Computed values

Formula, Symmetry, Case, lab value, Method, Result
3C-SiC, -, -3% biaxial strain in the (111) plane, "unstrained SiC (3C polytype (zincblende), F-43m): a = 4.357 Å (single crystal, X-ray diffraction); unstrained SiC (β (3C), F-43m): density = 3.21 g/cm³ (293 K)", PBE, lattice constant a 4.300 Å; density 3.352 g/cm³; mean distance to the nearest neighbour 1.854 Å; shortest distance from C to its first shell of neighbours 1.854 Å; longest distance from C to its first shell of neighbours 1.888 Å; strain normal to the (111) plane 0.635 %
Na2LiFe6F18, P321, -, -, PBE+U, lattice constant a 9.055 Å; lattice constant c 4.640 Å
BiSb, P2/c, +0.5% biaxial strain in the (001) plane, "unstrained BiSb (R-3m): density = 8.392 g/cm³ (284.15 K, specific gravity of Bi-Sb alloy)", PBEsol, lattice constant a 4.573 Å; lattice constant b 8.913 Å; lattice constant c 7.674 Å; density 8.406 g/cm³; mean distance to the nearest neighbour 2.968 Å; shortest distance from Sb to its first shell of neighbours 2.930 Å
Sc2In2AlGaN6, "Cm, monoclinic", -, -, PBE, lattice constant a 5.944 Å; lattice constant b 10.35 Å; lattice constant c 10.76 Å; density 5.022 g/cm³; mean distance to the nearest neighbour 2.006 Å; β of the conventional cell 90.17 °
antiperovskite Sr3NP, "Pm-3m, cubic", -, -, PBEsol, lattice constant a 5.015 Å; density 4.053 g/cm³; mean distance to the nearest neighbour 2.715 Å
BaMn2As2O8, "R-3, rhombohedral", -, -, PBE+U, lattice constant a 5.206 Å; lattice constant c 23.78 Å
Cd4Hg2SeTe5, P3m1, -1.2% biaxial strain in the (0001) plane, -, PBEsol, lattice constant a 4.499 Å; lattice constant c 22.51 Å; density 6.598 g/cm³; mean distance to the nearest neighbour 2.760 Å; shortest distance from Se to its first shell of neighbours 2.662 Å; longest distance from Se to its first shell of neighbours 2.698 Å
Ba2S3, I41md, +3% uniaxial strain along [001], "unstrained Ba2S3 (I41md): a = 6.112, c = 15.95 Å (experimental cell quoted from ICSD 70058), density = 4.13 g/cm³ (single crystal, X-ray density, X-ray diffraction)", PBEsol, lattice constant a 5.815 Å; lattice constant c 16.39 Å; density 4.444 g/cm³; mean distance to the nearest neighbour 2.654 Å; shortest distance from S to its first shell of neighbours 2.103 Å; longest distance from S to its first shell of neighbours 3.300 Å
NaAg2SbS4, "I-42m, tetragonal", -, -, LDA, lattice constant a 6.067 Å; lattice constant c 10.31 Å; density 4.279 g/cm³; mean distance to the nearest neighbour 2.439 Å
InAl3N4, "P3m1, trigonal", -, -, PBEsol, lattice constant a 3.207 Å; lattice constant c 10.46 Å; density 4.487 g/cm³; mean distance to the nearest neighbour 1.914 Å; shortest distance from N to its first shell of neighbours 1.873 Å; longest distance from N to its first shell of neighbours 2.067 Å
K2CuGaH6, "Fm-3m, cubic", at 3 GPa, -, PBEsol, lattice constant a 7.387 Å; density 3.584 g/cm³; mean distance to the nearest neighbour 1.983 Å; mean distance from the Cu site to its 6 nearest neighbours 1.819 Å
Nb2AsP, "Imm2, orthorhombic", +0.5% biaxial strain in the (001) plane, -, PBE, lattice constant a 3.401 Å; lattice constant b 3.446 Å; lattice constant c 11.54 Å; density 7.166 g/cm³; mean distance to the nearest neighbour 2.570 Å; shortest distance from As to its first shell of neighbours 2.619 Å
NbTi3Si4, "Pmmm, orthorhombic", -2.4% biaxial strain in the (001) plane, -, PBEsol, lattice constant a 3.464 Å; lattice constant b 4.210 Å; lattice constant c 7.753 Å; density 5.124 g/cm³; mean distance to the nearest neighbour 2.589 Å; shortest distance from Si to its first shell of neighbours 2.571 Å
Sc3Al2N5, "R-3m, rhombohedral", +1.5% uniaxial strain along [11-20], -, PBE, lattice constant a 3.088 Å; lattice constant c 37.42 Å; density 4.134 g/cm³; mean distance to the nearest neighbour 2.137 Å; shortest distance from N to its first shell of neighbours 2.086 Å; longest distance from N to its first shell of neighbours 2.235 Å
ZnO, -, -, "a = 3.25, c = 5.2 Å, density = 5.6 g/cm³ (zincite, synthetic)", PBE, lattice constant a 3.287 Å; lattice constant c 5.306 Å; density 5.445 g/cm³; mean distance to the nearest neighbour 2.003 Å; shortest distance from Zn to its first shell of neighbours 2.003 Å; longest distance from Zn to its first shell of neighbours 2.011 Å
CuS2, Pnnm, +0.5% uniaxial strain along [100], "unstrained CuS2 (pyrite type, Pa-3): density = 4.24 g/cm³", PBE, lattice constant a 4.743 Å; lattice constant b 5.844 Å; lattice constant c 3.624 Å; density 4.220 g/cm³; mean distance to the nearest neighbour 2.175 Å; shortest distance from S to its first shell of neighbours 2.035 Å
La2PbSnS6, "P21/c, monoclinic", -1.2% uniaxial strain along [100], -, PBEsol, lattice constant a 9.651 Å; lattice constant b 6.718 Å; lattice constant c 7.513 Å; density 5.427 g/cm³; mean distance to the nearest neighbour 2.654 Å; shortest distance from Sn to its first shell of neighbours 2.493 Å
CdHgBr2I2, "P-4m2, tetragonal", -1.5% biaxial strain in the (001) plane, -, PBE+D3(BJ), lattice constant a 4.251 Å; lattice constant c 12.07 Å; density 5.530 g/cm³; mean distance to the nearest neighbour 2.738 Å; shortest distance from Cd to its first shell of neighbours 2.802 Å; longest distance from Cd to its first shell of neighbours 2.802 Å
Pb2NbTiO6, "P4/mmm, tetragonal", -, -, PBE, lattice constant a 4.030 Å; lattice constant c 8.057 Å; density 8.262 g/cm³; mean distance to the nearest neighbour 2.157 Å; shortest distance from O to its first shell of neighbours 2.002 Å; longest distance from O to its first shell of neighbours 2.027 Å
LaTaN2O, "Fmmm, orthorhombic", -, -, r²SCAN, lattice constant a 7.916 Å; lattice constant b 8.032 Å; lattice constant c 8.274 Å; density 9.189 g/cm³; mean distance to the nearest neighbour 2.148 Å; shortest distance from Ta to its first shell of neighbours 2.039 Å
Ca3AsSb, "Pm-3m, cubic", -, -, PBEsol, lattice constant a 5.424 Å; density 3.298 g/cm³; mean distance to the nearest neighbour 2.937 Å; shortest distance from Sb to its first shell of neighbours 3.835 Å; longest distance from Sb to its first shell of neighbours 3.835 Å
PtNi4CuAl6, Pm, +0.5% uniaxial strain along [010], -, PBEsol, lattice constant a 6.504 Å; lattice constant b 2.935 Å; lattice constant c 8.213 Å; density 7.330 g/cm³; mean distance to the nearest neighbour 2.489 Å; shortest distance from Ni to its first shell of neighbours 2.450 Å
TaNbMo2Co8, "P3m1, trigonal", -, -, PBEsol, lattice constant a 4.655 Å; lattice constant c 7.610 Å; density 10.90 g/cm³; mean distance to the nearest neighbour 2.434 Å; shortest distance from Mo to its first shell of neighbours 2.669 Å; longest distance from Mo to its first shell of neighbours 2.818 Å
PbTiSb2, "R3m, rhombohedral", -3.6% uniaxial strain along [0001], -, PBE, lattice constant a 4.690 Å; lattice constant c 22.81 Å; density 5.717 g/cm³; mean distance to the nearest neighbour 2.748 Å; shortest distance from Sb to its first shell of neighbours 2.606 Å; longest distance from Sb to its first shell of neighbours 2.743 Å
Lu2MnIn8, "P4/mmm, tetragonal", -, -, PBE, lattice constant a 4.660 Å; lattice constant c 12.12 Å
Ti2Hf3Nb2C7, "Imm2, orthorhombic", -0.75% biaxial strain in the (001) plane, -, PBEsol, lattice constant a 3.143 Å; lattice constant b 4.448 Å; lattice constant c 22.21 Å; density 9.638 g/cm³; mean distance to the nearest neighbour 2.202 Å; shortest distance from C to its first shell of neighbours 2.158 Å
TiO2-II, Pbcn, -, "a = 4.531, b = 5.501, c = 4.906 Å (powder, on the paper's own axes), density = 4.33 g/cm³ (columbite TiO2-II)", PBE, lattice constant a 4.584 Å; lattice constant b 5.574 Å; lattice constant c 4.933 Å; density 4.208 g/cm³; mean distance to the nearest neighbour 1.882 Å
PtCdC2, "P4/nmm, tetragonal", at 10 GPa, -, PBE, lattice constant a 3.848 Å; lattice constant c 6.954 Å; density 10.69 g/cm³; mean distance to the nearest neighbour 1.759 Å; shortest distance from Cd to its first shell of neighbours 2.169 Å; longest distance from Cd to its first shell of neighbours 2.169 Å
FeZnPBr, "Pm, monoclinic", -, -, PBE, lattice constant a 6.907 Å; lattice constant b 3.452 Å; lattice constant c 7.133 Å; density 5.143 g/cm³; mean distance to the nearest neighbour 2.443 Å; β of the conventional cell 118.2 °
YSc2InN4, "P2/m, monoclinic", -, -, r²SCAN, lattice constant a 5.665 Å; lattice constant b 3.297 Å; lattice constant c 5.725 Å; density 5.771 g/cm³; mean distance to the nearest neighbour 2.292 Å; β of the conventional cell 109.8 °
ZrWO5, "I4mm, tetragonal", at 6 GPa, -, PBEsol, lattice constant a 5.278 Å; lattice constant c 9.347 Å; density 4.529 g/cm³; mean distance to the nearest neighbour 1.849 Å; shortest distance from Zr to its first shell of neighbours 1.963 Å; longest distance from Zr to its first shell of neighbours 1.995 Å
CdZnSeTe, "R3m, rhombohedral", -, -, PBEsol, lattice constant a 3.949 Å; lattice constant c 20.03 Å; density 7.080 g/cm³; mean distance to the nearest neighbour 2.754 Å